DFT results

According to DFT (LDA), AuSb2 (Pa-3) (at 8 GPa) has a density of states within about 0.4 eV of the Fermi level of 0.373 states/eV per atom.

Measurements on ZrB2 (P6/mmm) find a shear modulus of 220 GPa (ceramic, >95% dense), a Young's modulus of 503 GPa (297 K), a C11 of 567.8 GPa (single crystal, 300 K), a C12 of 56.9 GPa (single crystal, 300 K) and a C13 of 120.5 GPa (single crystal, 300 K). According to DFT-PBEsol, AlB2-type ZrB2 (P6/mmm) has a density of states within about 0.4 eV of the Fermi level of 0.100 states/eV per atom, a shear modulus (Hill average) of 243.0 GPa, a Young's modulus (Hill average) of 551.0 GPa, an elastic constant C11 of 586.7 GPa, an elastic constant C12 of 56.99 GPa and an elastic constant C13 of 129.2 GPa.

At the DFT-PBE level, CsCl-type RuAl shows a density of states within about 0.4 eV of the Fermi level of 0.756 states/eV per atom.

According to DFT-PBEsol, YCu (R-3m) has a density of states within about 0.4 eV of the Fermi level of 0.701 states/eV per atom, a shear modulus (Hill average) of 38.94 GPa, a Young's modulus (Hill average) of 100.1 GPa, an elastic constant C11 of 130.7 GPa, an elastic constant C12 of 52.85 GPa and an elastic constant C13 of 50.44 GPa.

According to DFT-r2SCAN, B1 TiC has a density of states within about 0.4 eV of the Fermi level of 0.139 states/eV per atom, a Drude plasma energy (mean over directions) of 3.813 eV and a resistivity times mean free path, ρλ (mean over directions) of 23.33 10⁻¹⁶ Ω m².

According to DFT-r2SCAN, Ti3NbC4 (Pm-3m) has a density of states within about 0.4 eV of the Fermi level of 0.221 states/eV per atom.

At the DFT-PBE level, IrRhAl2 (P4/mmm) (remark: doubtful) shows a density of states within about 0.4 eV of the Fermi level of 0.284 states/eV per atom.

According to RPBE, fcc Ir (Fm-3m) has a density of states within about 0.4 eV of the Fermi level of 0.970 states/eV per atom.

According to DFT-PBEsol, Sr5Pb3 (I4/mmm) (remark: doubtful) has a density of states within about 0.4 eV of the Fermi level of 0.625 states/eV per atom.

According to DFT (LDA), Mg2Ag2SbAs (P-4m2) has a density of states within about 0.4 eV of the Fermi level of 0.160 states/eV per atom.

At the DFT-PBEsol level, Y3TlZn2 (P-3m1) shows a density of states within about 0.4 eV of the Fermi level of 0.790 states/eV per atom, a shear modulus (Hill average) of 35.12 GPa, a Young's modulus (Hill average) of 89.74 GPa, a highest zone-centre vibration of the computed cell of 160.6 cm⁻¹, an energy of mixing from YTl and YZn in the Pm-3m structure of 6.184 meV/atom and a Poisson's ratio (Hill average) of 0.278.

According to SCAN, rock-salt YS has a density of states within about 0.4 eV of the Fermi level of 0.400 states/eV per atom.

According to DFT (LDA), YScB4 (Pmmm) has a density of states within about 0.4 eV of the Fermi level of 0.322 states/eV per atom and an energy of mixing from YB2 and ScB2 in the P6/mmm structure of 30.60 meV/atom.

According to PW91, LiZn3 (P63/mmc) (remark: doubtful) has a density of states within about 0.4 eV of the Fermi level of 0.240 states/eV per atom.

According to DFT-PBE, RuOsSi2 (P4/mmm) has a density of states within about 0.4 eV of the Fermi level of 0.153 states/eV per atom.

According to DFT-PBE, Li (Fm-3m) has a density of states within about 0.4 eV of the Fermi level of 0.475 states/eV per atom and an energy relative to the bcc structure of -5.66 meV/atom.

According to SCAN, HfSc3N4 (Pm-3m) (remark: doubtful) has a density of states within about 0.4 eV of the Fermi level of 0.136 states/eV per atom.

According to WC, rock-salt ZrC (Fm-3m) has a density of states within about 0.4 eV of the Fermi level of 0.159 states/eV per atom.

At the DFT (LDA) level, AgPt (P4/mmm) (remark: doubtful) shows a density of states within about 0.4 eV of the Fermi level of 0.654 states/eV per atom.

According to LAK, δ-HfN has a density of states within about 0.4 eV of the Fermi level of 0.292 states/eV per atom.

According to DFT-PBE, fluorite-type CoSi2 (Fm-3m) has a density of states within about 0.4 eV of the Fermi level of 0.342 states/eV per atom.

According to DFT-PBEsol, TaMo2B6 (R-3m) has a density of states within about 0.4 eV of the Fermi level of 0.361 states/eV per atom, a shear modulus (Hill average) of 179.9 GPa, a Young's modulus (Hill average) of 452.9 GPa, a highest zone-centre vibration of the computed cell of 898.3 cm⁻¹, a Poisson's ratio (Hill average) of 0.259 and a longitudinal speed of sound in a polycrystal of 7.750 km/s.

At the DFT-PBEsol level, B2 VRu (remark: doubtful) shows a density of states within about 0.4 eV of the Fermi level of 1.388 states/eV per atom.

According to rSCAN, Cu3Rh (Pm-3m) has a density of states within about 0.4 eV of the Fermi level of 0.699 states/eV per atom.